Computed values

(11-20)-oriented Ce2N2Se surface (space group P-3m1), 5.8 Å thick by TASK → electron affinity (EA) 2.59 eV
Ac2SiBr2 (space group P-3m1), nanosheet, 2-layer by N12 → electron affinity (EA) 4.05 eV
ZrSe2 (space group R-3m), nanosheet, layer count 1 by HSE06+D3 → electron affinity (EA) 4.98 eV [experimental value: ZrSe2 (P-3m1): electron affinity 5.02 eV ((001) face, photoemission threshold minus known band gap)]
LaOBr, (101) film, about 14 Å thick, with Bi for the outermost La by r2SCAN → electron affinity (EA) 2.92 eV
(010)-oriented La4N2O3 surface (space group C2/m), 5.5 Å thick by LDA → electron affinity (EA) 2.47 eV
(100)-oriented Cs2UO4 surface (space group I4/mmm), 6.6 Å thick by PBEsol → electron affinity (EA) 2.60 eV
(11-20)-oriented MgPb2SSe2 surface (space group P3m1), 10.2 Å thick by r2SCAN → electron affinity (EA) 3.37 eV
Ba2NiF6, (0001) film, about 9 Å thick (on the ordered crystal's own axes) by HISS → electron affinity (EA) 0.41 eV